calomel (HgCl): calculated and measured properties

Lattice constant c
- calculated, r2SCAN-L: 11.11 Å
- calculated, vdW-DF3-opt2: 11.02 Å
- calculated, r2SCAN+rVV10: 11.01 Å
- calculated, PBEsol: 10.93 Å
- calculated, r2SCAN0: 11.01 Å
- calculated, LAK: 11.16 Å
- calculated, PBE0: 11.03 Å
- calculated, PBE: 11.05 Å
- calculated, HSEsol: 10.95 Å
- calculated, LDA: 10.85 Å
- calculated, revPBE+D3: 11.02 Å
- calculated, HSE06: 11.02 Å
- calculated, r2SCAN: 11.03 Å
- calculated, r2SCAN+D3: 11.01 Å
- measured: 10.91 Å (calomel, 299 K, X-ray diffraction)
- measured: 11 Å (tetragonal)
- measured: 10.89 Å (calomel, tetragonal)
- measured: 10.905 Å (calomel)

C44
- calculated, LDA: 11.4 GPa
- calculated, rev-vdW-DF2: 8.28 GPa
- calculated, r2SCAN+rVV10: 9.37 GPa
- measured: 8.55 GPa (Brillouin scattering)
- measured: 8.46 GPa (calomel, single crystal, 293 K)

Bulk modulus
- calculated, LDA: 32.22 GPa
- calculated, r2SCAN: 20.3 GPa
- calculated, rev-vdW-DF2: 21.31 GPa
- measured: 20.94 GPa (tetragonal, single crystal, 298 K, adiabatic, Hill average from single-crystal elastic constants, ultrasonic pulse)
- measured: 20.08 GPa (tetragonal, 298 K, isothermal, Hill average of single-crystal constants, pulse ultrasonic elastic constants)